Within PBEsol+DMFT, LaTi2Ga4 [I4/mmm] is found to have a largest long-lived d-shell local moment in the paramagnetic state of 0.340 Bohr magnetons, a max. instantaneous d moment of 1.669 Bohr magnetons and a quasiparticle mass renormalization of 1.227.
Experiment gives unstrained PbTe (Fm-3m) a volume of 33.61 Å³/atom (298 K, diffraction). PbTe (lead telluride) [P63/mmc] (+2.4% equibiaxial strain in (11-20)) was studied in rev-vdW-DF2, where its atomic volume equals 37 Å³/atom.
Within r²SCAN, AuSbAs2 [I-42d] is found to have a calculated E_gap of 0.0 eV.
Within BEEF-vdW, GaBr2I [P-1] is found to have a minimum optical phonon frequency ω_min at the Γ point (imaginary modes negative) of 22.69 1/cm.
Within SevenNet-0+D3(BJ) (machine-learned potential), lanthanum indium iron oxide (La2InFeO6) [R-3] (remark: not the ground state) is found to have a minimum optical phonon frequency ω_min at the Γ point (imaginary modes negative) of 33.33 1/cm.
Within MACE-MPA-0 (machine-learned potential), MoNiAl2 intermetallic [Fm-3m] (+2% equibiaxial strain in (001)) is found to have a minimum optical phonon frequency ω_min at the Γ point (imaginary modes negative) of 140.6 1/cm.
ordered Mg1.75Zn0.25Ge [P-43m] was studied in GGA-PBEsol, where its atomic volume equals 21 Å³/atom.
Within N12, Al2InAs2Sb [Imm2] is found to have a calculated E_gap of 0.5 eV.
Within HISS+SOC, indium aluminum phosphide (In3Al4P7) [R3m] is found to have a calculated smallest valence-to-conduction band gap at the same k-point of 3.074 eV and a harmonic mean of the directional hole effective masses of 0.345 m_0.
Within optPBE-vdW, cesium magnesium silver selenide (CsMgAgSe2) [Cmme] (fixed CsMgAgS2 cell) is found to have a calculated E_gap of 2.3 eV.
ordered In0.4Ga0.4Al0.2N [R3m] was studied in PET-MAD-S 1.6 (machine-learned potential), where its minimum optical phonon frequency ω_min at the Γ point (imaginary modes negative) equals 59.95 1/cm.
ordered MgSe0.25Te0.75 [I-42m] (+1.6% equibiaxial strain in (001)) was studied in GGA-PBEsol, where its energy relative to the unstrained structure equals 1.632 meV per atom and its mean in-plane normal stress in the tension-positive convention equals 0.516 GPa.
Experiment gives unstrained BP (zinc blende, F-43m) a highest zone-centre phonon of 794 cm⁻¹ (300 K, Raman scattering). zinc-blende boron phosphide ([001] axis strained uniaxially by -2.4%) was studied in GFN1-xTB (tight binding) (remark: without LO-TO splitting), where its highest phonon wavenumber at q = 0 (without LO–TO splitting) equals 794 1/cm.
HfZn3 intermetallic [P63/mmc] was studied in GGA-PBEsol, where its formation energy equals -0.2 eV atom⁻¹.
Within HSE, Pd2In3 [P-3m1] (+1% uniaxial strain along [11-20]) is found to have a density of states within about 0.2 eV of the Fermi energy of 0.233 states/eV per atom, an energy relative to the unstrained structure of 0.559 meV per atom and a uniaxial stress σ (positive in tension) of 1.048 GPa.
Within r²SCAN, Al3BN3Sb [P3m1] is found to have a formation energy of -0.7 eV atom⁻¹.
FrAt [Pm-3m] was studied in SCAN+rVV10, where its atomic volume equals 52 Å³/atom.
Within GGA-PBEsol, Y2ZnIn3 intermetallic [Cm] (fixed Ca2ZnIn3 cell) is found to have a mean distance to the closest neighbouring atom of 2.873 Å and a mean first-shell distance ⟨R⟩ for the Y site of 3.484 Å.
Zr2NbMo5 intermetallic [C2/m] was studied in GGA-PBEsol, where its density of states within about 0.2 eV of the Fermi energy equals 0.879 states/eV per atom, its G_VRH equals 64.93 GPa, its polycrystalline Young's modulus (Hill) equals 176.2 GPa, its ν_VRH equals 0.357, its speed of sound (longitudinal, polycrystalline) equals 5.580 km/s and its S-wave velocity of the polycrystalline material equals 2.631 km/s.
ordered PbSnS1.5Se0.5 [R3m] was studied in GGA-PBEsol, where its atomic volume equals 25 Å³/atom.
MgCd4SSe4 [R3m] was studied in HSE, where its atomic volume equals 28 Å³/atom.
In experiments on unstrained InSe (rhombohedral, R3m), the band gap is 1.32 eV (indirect). Within r2SCAN+D3(BJ), γ-InSe [R3m] (+2.4% biaxial strain in the (0001) plane, other dimensions held) is found to have a calculated E_gap of 0.5 eV.
Within PBEsol+U+SOC, BaSrMnWO6 [F-43m] is found to have a largest atomic spin magnetic moment of 4.572 Bohr magnetons and a max. abs. orbital moment on a single atom of 0.008 Bohr magnetons.
Within GGA-PBEsol, zirconium manganese cobalt germanide (ZrMnCoGe) [F-43m] is found to have a compression modulus of 199 GPa.